Simulation summary

compound  space group  system  functional  remark  result  measured
Zr3GeO8  Amm2  -  PBEsol  -  cell volume per atom 11 Å³/atom  Zr3GeO8 (I-42m): volume 10.91 Å³/atom (diffraction)
trigonal MnCo2  P-3m1, no. 164  at 5 GPa  PW91  -  lowest optical phonon frequency at Γ (imaginary shown as negative) 133.2 cm-1  -
orthorhombic WGe2SiO8  Cmm2, no. 35  -  LDA  without LO-TO splitting  highest optical phonon frequency at Γ 843 cm-1  -
orthorhombic ordered Mg0.4Zn0.6O  Imm2, no. 44  ε_biax = +3% in the (010) plane, all other strains zero  HSE06@PBE  -  calculated E_gap 3.0 eV  Mg0.4Zn0.6O (alloy, wurtzite, P63mc): optical gap 4.35 eV (film, 298 K, direct-gap plot, excitonic edge, barrier layer, optical transmittance)
Ta4GeC3  P-43m  +1.5% uniaxial strain along [001], other dimensions held  PET-OMAD-S (machine-learned potential)  without LO-TO splitting  highest optical phonon frequency at Γ 669 cm-1  -
monoclinic LaCuSTe  P21/c, no. 14  (010) biaxial strain, ε = +1.5%  r2SCAN  -  harmonic mean of the directional hole effective masses 0.515 m_e; strain-induced change in total energy 3.368 meV/atom; average in-plane stress (tensile positive) 1.565 GPa  -
rhombohedral CdZrSb2  R3m, no. 160  cell parameters taken from CdTiSb2  PBEsol  -  mean nearest-neighbour (NN) spacing 2.801 Å; average nearest-neighbor distance at the 7-coordinate Zr site 3.009 Å  -
tetragonal Au2ZnSnTe4  I-42m, no. 121  -  MACE-MPA-0 (machine-learned potential)  -  cell volume per atom 33 Å³/atom  -
orthorhombic NbW3S8  Pmm2, no. 25  -  r2SCAN+rVV10  -  cell volume per atom 18 Å³/atom  -
trigonal CdO  P3221, no. 154  cell parameters taken from HgO  vdW-DF-C09  doubtful  calculated E_gap 0.0 eV  CdO (Fm-3m): optical gap 2.29 eV (polycrystal, direct, Burstein-shifted, electron concentration 0.9 to 1.6e20 cm-3, photocurrent quantum yield spectra)
Li2AgNbO4  P-6m2  at 12 GPa  PBE  -  calculated E_gap 0.0 eV  -
tetragonal Tl2MnF6  P42/mnm, no. 136  -  PBE+U  -  magnetic moment 0.5 μB per atom  -
tetragonal ordered Hf0.5Ti1.5NbN3  P4/mmm, no. 123  -  TPSS  doubtful: it includes the strain energy of another functional's geometry  ΔEf -1.6 eV/atom  -
Sn2CO  R-3m  -  PBEsol  -  calculated E_gap 0.0 eV  -
orthorhombic Co3NiSi8  Cmmm, no. 65  under uniaxial strain of -2% in the [010] direction  MACE-MPA-0 (machine-learned potential)  -  cell volume per atom 13 Å³/atom  -
monoclinic NbWGeSi3  Cm, no. 8  at 4 GPa  r2SCAN  -  average DOS within approximately ±0.2 eV of the Fermi level 0.238 states/eV per atom  -